{"formula": "tetragonal lanthanum dicarbide", "sg": "I4/mmm", "case": "Ba substitutional on La, on 1 of 8 sublattice sites", "xc": "PBEsol", "lattice parameter a [Å]": 3.932, "lattice constant c [Å]": 6.596, "doped-site bond distance d_avg, averaged over the 10 nearest neighbours [Å]": 2.905, "relative change in volume per atom [%]": 3.251}
{"formula": "orthorhombic silicon disulfide", "expt.": "a = 5.564 Å (structure determination, on the paper's own axes)", "xc": "PBE+D3(BJ)", "lattice parameter a [Å]": 5.394, "b-axis length [Å]": 9.551, "lattice constant c [Å]": 5.520}
{"formula": "Fe2CoNi", "sg": "P4/mmm", "xc": "PBEsol", "lattice parameter a [Å]": 2.874, "lattice constant c [Å]": 5.311, "ρ_calc [g/cm³]": 8.677}
{"formula": "Bi1 Cu1 O1 Te1", "sg": "P4/nmm", "expt.": "a = 4.042, c = 9.532 Å (powder XRD)", "xc": "PBEsol", "lattice parameter a [Å]": 4.000, "lattice constant c [Å]": 9.518, "ρ_calc [g/cm³]": 9.075, "average nearest-neighbor distance ⟨dNN⟩ [Å]": 2.486, "shortest interatomic contact [Å]": 2.345}